RuFe3Pb4 in R3 by PBEsol → ρ 12.12 g/cm³, ⟨dNN⟩ 2.635 angstrom, cell length a 7.370 angstrom, unit-cell edge length c 9.592 angstrom, ⟨d⟩ from the Pb site to its 13 NNs 3.073 angstrom
barium titanium tin oxide Ba2TiSnO6 in P4/mmm by PBEsol → minimum optical phonon frequency ω_min at the Γ point (imaginary modes negative) -248.8 cm-1, mean electronic dielectric constant ε∞ 5.511
zincblende LiCl by rev-vdW-DF2 → cell volume per atom 21 Å³/atom [experiment: LiCl (Fm-3m): volume = 17.00 Å³/atom (diffraction)]
GeGaSbSe4 in I-4m2 by PBEsol → cell volume per atom 23 Å³/atom
lutetium gallium oxide LuGaO3 in Cm by PBEsol → G_VRH 21.68 GPa, VRH Young's modulus 55.25 GPa, ν_VRH 0.274, longitudinal acoustic velocity (polycrystalline average) 3.418 km s⁻¹, S-wave velocity of the polycrystalline material 1.906 km s⁻¹
indium gallium aluminum antimonide InGaAlSb3 in Pmm2 by PET-OMat-S (machine-learned potential) (remark: without LO-TO splitting) → highest-frequency Γ mode without LO–TO splitting 317 cm-1
WC-type VN in P-6m2 by PW91 (remark: doubtful) → density of states within about 0.2 eV of the Fermi energy 0.158 states/eV per atom
titanium platinum nickel silicide TiPtNi2Si4 in Pm by PET-OMat-S (machine-learned potential) (remark: doubtful: it relaxed to a cell whose proportions differ from the given one's by over 8%) → G_VRH 52.21 GPa, VRH Young's modulus 140.2 GPa
LaPb2TaO6 in Pmm2 by PBE (remark: doubtful) → hole conductivity effective mass (directional harmonic mean) 0.966 m_0
Ru-Ni-Ag compound Ru2NiAg in R-3m, constrained to the Ru2NiCu lattice by LDA → density of states within about 0.2 eV of the Fermi energy 1.173 states/eV per atom, mean carrier speed at the Fermi energy 3.397 10⁵ m/s
Sn-Cu compound SnCu in R-3m, constrained to the AlCu lattice by PBE → density of states within about 0.2 eV of the Fermi energy 0.274 states/eV per atom
Sr-Zn compound SrZn5 in P6/mmm, constrained to the CaZn5 lattice by r2SCAN → density of states within about 0.2 eV of the Fermi energy 0.320 states/eV per atom
zirconium vanadium nitride Zr2VN3 in Immm by SevenNet-l3i5 (machine-learned potential) (remark: without LO-TO splitting) → highest-frequency Γ mode without LO–TO splitting 523 cm-1
GeSi6C in Pm, biaxially strained by +1% in the (010) plane by PET-OMat-S (machine-learned potential) → cell volume per atom 18 Å³/atom
AuIn3 in P63/mmc by r²SCAN+D4 (remark: doubtful: it includes the strain energy of another functional's geometry) → formation energy from the elements 0.0 eV atom⁻¹
gallium aluminum oxide GaAlO3 in R-3 by HSE06@PBE → theoretical smallest valence-to-conduction band gap at the same k-point 5.957 eV [experiment: GaAlO3 (alloy, R-3c): band gap = 6.45 eV (film, XPS energy-loss onset)]
MnGeS2 in C2/m, biaxially strained by -0.5% in the (001) plane by r2SCAN → net magnetization 0.0 μ_B/atom
Sb2Se3 in C2/m by PBE+D3(BJ) (remark: doubtful: the gap is so narrow that the bands may be crossed or inverted) → theoretical smallest valence-to-conduction band gap at the same k-point 0.134 eV [experiment: Sb2Se3 (phase not stated): smallest direct gap = 1.17 eV (polycrystal, stoichiometric)]
scandium bismuth indium oxide ScBi2InO6 in R-3 by MACE-MPA-0 (machine-learned potential) → formation energy from the elements -2.0 eV atom⁻¹
KLaTi2O6 in Amm2, +3% uniaxial strain along [100] by PBEsol → energy relative to the unstrained structure 8.064 meV per atom, axial stress under uniaxial loading (tensile positive) 7.165 GPa
hafnium vanadium platinum selenide HfVPtSe6 in P3m1, biaxially strained by -2% in the (11-20) plane by PBE+D3(BJ) → cell length a 3.601 angstrom, unit-cell edge length c 16.39 angstrom, ρ 7.977 g/cm³, ⟨dNN⟩ 2.544 angstrom, minimum distance from V to its nearest neighbors 2.506 angstrom, longest center-to-vertex distance in the V coordination polyhedron 2.549 angstrom
barium scandium cobalt oxide Ba4Sc2Co2O9 in Fmmm by PBE+U → cell length a 8.325 angstrom, unit cell dimension b 8.474 angstrom, unit-cell edge length c 15.80 angstrom
2H-SiC in P63mc, +0.8% biaxial strain in the (10-10) plane by PBEsol → theoretical band gap 2.1 eV [experiment: unstrained SiC (P63mc): band gap = 3.33 eV (optical)]
indium gallium aluminum antimonide InGaAl2Sb4 in Amm2 by TPSS → cell volume per atom 31 Å³/atom